DFT results

With DFT-PBEsol, we obtain for neutral V_S (site 1 of 6) in magnesium cadmium zinc sulfide MgCdZn4S6 (No. 156) (36-atom cell, from the pure elements) a formation energy E_f of 3.78 eV.
Calculations on NbPt6Ni2 intermetallic (No. 12) with DFT-r2SCAN yield a unit cell dimension a of 11.67 angstrom, a b of 3.842 angstrom, a lattice parameter c of 6.151 angstrom, a ρ of 17.58 g cm⁻³, a nearest-neighbor distance averaged over all atoms of 2.662 angstrom and a lattice parameter β (conventional cell) of 108.9 deg.
Calculations on neutral V_Al (next to 6 Al and 6 Nb) in titanium niobium aluminum nitride TiNbAlN (No. 187) (32-atom cell) with DFT-HSE06 yield an electronic density of states near the Fermi level (within about 0.4 eV) of 0.369 states/eV per atom.
Calculations on Mg3ZrAu2 (Pmc21) with DFT-PBEsol yield a min. optical phonon freq. at Γ (imag. as negative) of 40.79 cm-1.
Calculations on the (100) surface of AgSnMnTe3 (P21/m) (15.1 Å film) with DFT-PBEsol yield a magnetic moment per atom of 0.67 μB/atom.
With HSE06+D3, we obtain for a 2D slab of ZrSe2 (zirconium(IV) selenide) (No. 166) (3 layers) a calculated energy gap of 1.01 eV. As measured, ZrSe2 (P-3m1) has a band gap of 1.1 eV (film, doped, 1 layer, 300 K, ARPES).
Calculations on Ba2Au3 intermetallic (No. 166) with DFT-PBEsol yield an electronic density of states near the Fermi level (within about 0.2 eV) of 0.490 states/eV per atom, a G_VRH of 14.72 GPa, a polycrystalline Young's modulus (Hill) of 39.38 GPa, a C11 of 73.22 GPa, a C12 of 47.30 GPa and a C13 of 30.47 GPa.
Calculations on neutral V_Ba (6-fold site) in Ba4MgAg2 intermetallic (No. 194) (42-atom cell, from the pure elements) with DFT-r2SCAN yield a formation energy E_f of 0.58 eV.
With DFT-PBEsol, we obtain for Mg5CdY8Ag2 intermetallic (No. 139) a mean atomic volume of 25.3 Å^3/atom.
Calculations on a (100)-oriented surface of gallium aluminum antimonide GaAl4Sb5 (No. 119) (4.4 Å film) with PET-MAD-S 1.6 (machine-learned potential) yield a surface energy per unit area of 0.53 J m-2.
With PET-MAD-S 1.6 (machine-learned potential), we obtain for a (100)-oriented surface of Pt2CuGa intermetallic (No. 139) (4.0 Å film) a surface energy per unit area of 1.80 J m-2.
Calculations on the La5CS4 (110) surface (No. 87) (12.9 Å film) with DFT-PBEsol yield an electronic density of states near the Fermi level (within about 0.2 eV) of 0.435 states/eV per atom.
With MACE-MPA-0 (machine-learned potential), we obtain for neutral V_N (site 3 of 6) in tantalum tungsten molybdenum nitride TaW4MoN6 (No. 156) (48-atom cell, from the pure elements) a formation energy E_f of 1.12 eV.
Calculations on a neutral Eu vacancy in EuBi2O4Cl (P4/mmm) (32-atom cell) with DFT-HSE06 yield a total spin moment per cell of 15 μB and a largest atomic spin magnetic moment of 5.957 μB.
Calculations on HfVGa intermetallic (No. 74) with optB88-vdW yield an electronic density of states near the Fermi level (within about 0.4 eV) of 0.915 states/eV per atom.
With DFT-r2SCAN, we obtain for a (110)-oriented surface of cesium sodium titanium bromide Cs2NaTiBr6 (No. 225) (7.7 Å film) a nearest-neighbor distance averaged over all atoms of 2.842 angstrom, a slab thickness between the outermost nuclei of 7.350 angstrom and a shortest interatomic distance of 2.486 angstrom.
Calculations on GaAl3As3Bi (R3m) with DFT-r2SCAN yield a bulk elastic modulus of 65 GPa.
Calculations on Se_As in CrAs2 (chromium diarsenide) (No. 34) (1 in 24) with DFT (LDA) (remark: doubtful) yield a total spin moment per cell of 0.045 μB and a largest atomic spin magnetic moment of 2.839 μB.
Calculations on a (111)-oriented surface of tantalum cobalt boride Ta2Co6B (No. 225) (4.2 Å film) with DFT-r2SCAN (remark: doubtful) yield a work function φ of 5.00 eV.
Calculations on neutral V_Ti (next to 4 Sb and 8 Ti) in titanium indium antimonide Ti5In2Sb (No. 139) (32-atom cell, from the pure elements) with DFT-HSE06 (remark: doubtful: it includes the strain energy of another functional's geometry) yield a formation energy E_f of 2.06 eV.
Calculations on the (0001) surface of IrRhPd (P-3m1) (13.3 Å film) with DFT-HSE06 yield a calculated energy gap of 0.00 eV.
With mBEEF, we obtain for Mg8In3 intermetallic (No. 12) (remark: doubtful: it includes the strain energy of another functional's geometry) a heat of formation of -0.11 eV per atom.
Calculations on cubic perovskite NbBaO3 with vdW-DF-cx (remark: doubtful) yield an electronic density of states near the Fermi level (within about 0.4 eV) of 0.291 states/eV per atom.
With DFT-HSE06, we obtain for Si_P (site 1 of 6) in indium gallium phosphide In2GaP3 (No. 8) (5.56% Si) a calculated largest eigenvalue gap in the neighborhood of the Fermi level of 1.512 eV and a calculated highest occupied to lowest unoccupied eigenvalue gap of 0.000 eV.
With DFT-HSE06, we obtain for a (311)-oriented surface of Po (polonium) (No. 221) (7.0 Å film) a calculated energy gap of 0.00 eV. In the lab, bulk Po (Pm-3m) shows a band gap of 0 eV (metallic, no gap).
Calculations on a (0001)-oriented surface of Pd3In intermetallic (No. 194) (11.3 Å film) with DFT-r2SCAN yield a work function φ of 4.75 eV.
Calculations on As_Se (next to 1 Ti and 2 Zr) in zirconium titanium selenide ZrTiSe4 (No. 10) (1 in 16) with DFT-r2SCAN yield an electronic density of states near the Fermi level (within about 0.4 eV) of 0.216 states/eV per atom.
Calculations on neutral V_Ba in barium copper tin antimonide Ba2Cu4SnSb3 (No. 115) (30-atom cell, from the pure elements) with DFT-HSE06 (remark: doubtful: it includes the strain energy of another functional's geometry) yield a formation energy E_f of 4.14 eV.
Calculations on the (10-11) surface of CsSrBr3 (R-3) (13.4 Å film) with BLYP yield a calculated Eg^dir of 4.392 eV.
With r²SCAN+rVV10, we obtain for neutral Cd_Mn (6-fold site) in manganese cadmium oxide Mn7CdO12 (No. 204) (40-atom cell, from the pure elements) (remark: doubtful: it includes the strain energy of another functional's geometry) a formation energy E_f of 2.90 eV.
Calculations on Mo_Ta in tantalum iron arsenide TaFeAs (No. 62) (1 in 8) with DFT-r2SCAN yield an energy of substitution of 0.89 eV.
Calculations on a neutral Sb-on-As antisite (site 2 of 3) in In5AlAs3Sb3 (P3m1) (36-atom cell) with DFT-HSE06 yield a calculated highest occupied to lowest unoccupied eigenvalue gap of 0.045 eV.